{"formula": "TiMo2", "sg": "P-3m1", "xc": "EAM (force field)", "atomic volume [Å^3/atom]": 16.3}
{"formula": "CoPt4Ni4", "sg": "I4/mmm", "xc": "r²SCAN", "atomic volume [Å^3/atom]": 13.0}
{"formula": "FeTlK2O4", "sg": "I-4", "xc": "r²SCAN", "remark": "not the ground state", "atomic volume [Å^3/atom]": 17.2}
{"formula": "Cs2InBiI6", "sg": "Fm-3m", "xc": "GGA-PBEsol", "atomic volume [Å^3/atom]": 47.4}
{"formula": "Mo2W3Ta2", "sg": "R-3m", "xc": "EAM (force field)", "atomic volume [Å^3/atom]": 16.4}
{"formula": "Au5YLa4", "sg": "P4/mmm", "xc": "PET-OMAD-S (machine-learned potential)", "atomic volume [Å^3/atom]": 25.1}
{"formula": "Nb3Rh", "sg": "Pm-3n", "xc": "LAK", "atomic volume [Å^3/atom]": 17.8, "experiment": "volume = 16.73 Å³/atom (diffraction)"}
{"formula": "AgMgCsS2", "sg": "Cmme", "xc": "GGA-PBEsol", "atomic volume [Å^3/atom]": 26.5}